| compound | space group | system | functional | remark | result | expt. |
|---|---|---|---|---|---|---|
| orthorhombic Mg₂GeO₄ | Imma | -1% [001] uniaxial strain | PET-OMat-S (machine-learned potential) | - | mean atomic volume 10.6 A^3/atom | unstrained Mg2GeO4 (Fd-3m): volume = 10.01 Å³/atom (diffraction) |
| tetragonal ordered In₀.₅Al₀.₅Sb | P4̄m2 | (001) plane strained biaxially by +1.6%, remaining dimensions unchanged | DFT-r2SCAN | - | elastic strain energy 5.541 meV per atom; average of the two in-plane principal stresses (tension taken as positive) 1.664 GPa | - |
| trigonal BaSi2 | P-3m1 | at 2 GPa | DFT-r2SCAN | - | c33 93.31 GPa; c44 57.27 GPa; Poisson's ratio from the Hill-averaged bulk and shear moduli 0.217; polycrystalline longitudinal sound velocity 5.337 km/s; isotropic aggregate VS 3.210 km/s; Debye temperature from elastic wave velocities 363.3 K | BaSi2 (Pnma) at ambient pressure: longitudinal speed of sound = 4.1 km/s (measured sound velocity), Debye temperature = 260 K |
| rhombohedral Hf₂Mo₃Pt | R3̄m | constrained to the Hf₂Ta₃Pt lattice | DFT-PBEsol | - | electronic density of states near the Fermi level (within about 0.2 eV) 1.088 states/eV per atom | - |
| orthorhombic Nb₂CSi | Pmm2 | - | DFT-HSE06 | - | calculated bandgap 0.00 eV | - |
| rhombohedral ordered Sn₀.₄Si₀.₂Ge₀.₄ | R3m | - | BEEF-vdW | - | calculated bandgap 0.00 eV | - |
| tetragonal Ca₃Zn₂Ga | P4/mmm | - | rev-vdW-DF2 | - | electronic density of states near the Fermi level (within about 0.2 eV) 0.534 states/eV per atom | - |
| TiMoS4 | R3m | - | HSE06+D3(BJ) | - | formation energy per atom -1.23 eV atom⁻¹ | - |
| SrBi2S6 | P-31m | +1% uniaxial strain along [1-100] | r2SCAN+SOC | - | mean atomic volume 28.2 A^3/atom | - |
| monoclinic Hf₂ZrTi₃N₆ | C2/m | at 12 GPa | DFT (LDA) | - | mean atomic volume 9.9 A^3/atom | - |
| monoclinic Cd₂MgHg₂ZnS₆ | Cm | - | DFT-PBEsol | - | mean atomic volume 23.5 A^3/atom | - |
| Ca6Si2SO | C2/m | - | MACE-MPA-0 (machine-learned potential) | - | G_Hill 22.81 GPa; Young's modulus (Voigt–Reuss–Hill average) 58.75 GPa; highest Gamma-point phonon wavenumber of the calculated cell 304.4 cm⁻¹; Poisson's ratio from the Hill-averaged bulk and shear moduli 0.288; polycrystalline longitudinal sound velocity 5.722 km/s; isotropic aggregate VS 3.124 km/s | - |
| AlGa | Cm | - | DFT-r2SCAN | doubtful: two programs disagree under PBEsol | mixing enthalpy (reference states: Ga and Al, both in space group R3̄m) -40.94 meV per atom | - |
| orthorhombic TiIr | Pmma | - | DFT-HSE06 | - | electronic density of states near the Fermi level (within about 0.2 eV) 0.416 states/eV per atom; average band velocity magnitude at EF 4.942 10⁵ m/s | - |
| tetragonal Ni₂AgZn | P4/mmm | at 6 GPa | SOGGA | without LO-TO splitting | highest phonon wavenumber at q = 0 (without LO–TO splitting) 280 cm⁻¹ | - |
| beta-cristobalite SiO₂ | I4̄2d | -2% [110] uniaxial strain | HSE06+BSE | - | Eb^exc of the direct-exciton ground state 1.307 eV; refractive index at 589 nm including excitonic effects 1.543 | unstrained SiO2 (quartz, P3121): refractive index = 1.544 (at 589 nm, birefringent); unstrained SiO2 (α-quartz, P3121): exciton binding energy = 0.6 eV (single crystal, approximate, absorption edge minus first exciton peak) |
| orthorhombic MoRu | Pmmn | - | DFT-HSE06 | doubtful: it includes the strain energy of another functional's geometry | formation energy per atom 0.16 eV atom⁻¹ | - |
| Cs2NaGaI4 | P2/m | - | DFT-r2SCAN | - | mean atomic volume 45.7 A^3/atom | - |
| monoclinic TaNbCTe₂ | C2/m | - | BEEF-vdW | - | mean atomic volume 20.9 A^3/atom | - |
| B2 TiAl | - | - | DFT-r2SCAN | - | electronic density of states near the Fermi level (within about 0.2 eV) 0.957 states/eV per atom; average band velocity magnitude at EF 3.144 10⁵ m/s | - |
| cubic RuCuP | F4̄3m | - | DFT-PBEsol | - | c44 69.61 GPa; unscreened plasma energy averaged over polarisation directions 6.583 eV; ρ0λ averaged over transport directions 8.076 10⁻¹⁶ Ω m²; Poisson's ratio from the Hill-averaged bulk and shear moduli 0.356; polycrystalline longitudinal sound velocity 6.087 km/s; isotropic aggregate VS 2.878 km/s | - |
| orthorhombic SrAlGaS₂Se₂ | Ama2 | - | DFT-PBEsol | - | mean atomic volume 24.5 A^3/atom | - |
| phi-AgIn2 | I4/mcm | - | r2SCAN+SOC | - | electronic density of states near the Fermi level (within about 0.2 eV) 0.388 states/eV per atom | - |
| hexagonal BaPt₅ | P6/mmm | - | DFT-PBEsol | - | phonon-induced electrical resistivity parallel to the basal plane at 300 K 20.55 μΩ cm; phonon-limited resistivity along the c axis at 300 K 14.03 μΩ cm; electron-phonon coupling parameter 0.279; electron mean free path (EMFP) at 300 K 8.382 nm | - |